Computed values

At the MACE-MPA-0 (machine-learned potential) level, CN2Nb6 (No. 162) (67% unlike-species pairs, P-31m ordering) shows a volume of 13.9 Å³/atom. According to PET-OMAD-S (machine-learned potential), ScN (P-6m2) has a volume of 11.4 Å³/atom. Experiment gives ScN (Fm-3m) a volume of 11.39 Å³/atom (diffraction). At the PBEsol level, MgSiO3 (C2/m) (+1.5% biaxial strain in the (001) plane) shows a volume of 10.3 Å³/atom. Experiment gives unstrained MgSiO3 (Pbca) a volume of 10.39 Å³/atom (diffraction). According to PBEsol, Na2NiO2 (No. 11) has a volume of 12.0 Å³/atom. As measured, Na2NiO2 (Cmc21) has a volume of 11.84 Å³/atom (diffraction). At the Stillinger-Weber (force field) level, ordered ZnSe0.5Te0.25S0.25 (No. 42) shows a volume of 23.5 Å³/atom. At the vdW-DF-cx level, WC-type NbN (P-6m2) shows a volume of 10.7 Å³/atom. In the lab, NbN (P-6m2) shows a volume of 10.44 Å³/atom (diffraction). According to PBE, TiFeO3 (R3c) has a volume of 10.4 Å³/atom. Measurements on TiFeO3 (R-3) find a volume of 10.53 Å³/atom (diffraction). According to PBE, AsB2GaN2 (No. 156) (pressure: 5 GPa) has a volume of 10.3 Å³/atom. At the rev-vdW-DF2 level, CHfMoN (No. 156) shows a volume of 10.9 Å³/atom. According to PBEsol, ordered Na0.5Li0.5TaO3 (No. 146) has a volume of 11.4 Å³/atom. According to PET-MAD-S 1.6 (machine-learned potential), AlCuIr (No. 12) (pressure: 4 GPa) has a volume of 12.9 Å³/atom. At the r2SCAN level, Pt3PdGe2Si2 (Pm) shows a volume of 15.7 Å³/atom. According to MACE-MPA-0 (machine-learned potential), Hf2InN5Sc2 (No. 166) (-1% uniaxial strain parallel to [11-20]) has a volume of 13.4 Å³/atom. According to PBE+SOC, Ge has a volume of 24.7 Å³/atom. Measurements on Ge (Fd-3m) find a volume of 22.64 Å³/atom (298 K, diffraction). According to vdW-DF2, MgO3Zn2 (No. 44) (+2.4% uniaxial strain parallel to [001]) has a volume of 13.0 Å³/atom. At the r2SCAN level, Ge2NiPt (No. 31) shows a volume of 15.0 Å³/atom. At the r2SCAN level, wurtzite AsIn shows a volume of 28.5 Å³/atom. Measurements on AsIn (F-43m) find a volume of 27.79 Å³/atom (diffraction). According to PBE, Co3MnTi2 (No. 51) has a volume of 12.8 Å³/atom. According to PBE, Ag2AuSn (No. 25) has a volume of 19.5 Å³/atom. At the PET-OMat-S (machine-learned potential) level, ordered Hf0.5Zr0.5Se2 (No. 7) (biaxial ε_∥ = -2%, (010) plane) shows a volume of 22.8 Å³/atom. At the PET-OMat-S (machine-learned potential) level, I6NaPtRb (No. 216) shows a volume of 40.9 Å³/atom. At the PET-MAD-S 1.6 (machine-learned potential) level, Mg2ZnN2 (I4/mmm) shows a volume of 11.9 Å³/atom. At the PET-MAD-S 1.6 (machine-learned potential) level, AlB2-type B2Y (No. 191) (-3% uniaxial strain parallel to [11-20]) shows a volume of 12.0 Å³/atom. Experiment gives unstrained B2Y (P6/mmm) a volume of 12.12 Å³/atom (diffraction). At the SevenNet-0 (machine-learned potential) level, Ta3SnS6 (P63/mcm) (-2% biaxial strain in the (11-20) plane) shows a volume of 21.1 Å³/atom. At the SevenNet-l3i5 (machine-learned potential) level, ordered In0.5Ga0.25Al0.25Sb (No. 25) shows a volume of 33.2 Å³/atom. According to MACE-MPA-0 (machine-learned potential), ordered Ta0.5Nb0.5As0.5P0.5 (No. 25) (biaxial ε_∥ = +1.5%, (001) plane) has a volume of 16.8 Å³/atom. According to LDA, Ni4GeSi3 (R3) (-1.2% uniaxial strain along [1-100]) has a volume of 11.3 Å³/atom. According to PBEsol, ordered Zr0.75Ti0.25O2 (No. 25) has a volume of 10.8 Å³/atom. According to RPBE, delafossite CuO2Sc (No. 166) has a volume of 13.5 Å³/atom. In experiments on it, the volume is 12.75 Å³/atom (diffraction). According to PBE, MgTl3 (No. 194) (-1.5% uniaxial strain parallel to [11-20]) has a volume of 29.2 Å³/atom. According to PBE, C2Li3Sn (No. 44) (pressure: 8 GPa) has a volume of 13.8 Å³/atom. At the LDA level, HgCl (I4/mmm) (+1% biaxial strain in the (100) plane) shows a volume of 25.1 Å³/atom. In the lab, unstrained HgCl (I4/mmm) shows a volume of 27.35 Å³/atom (diffraction).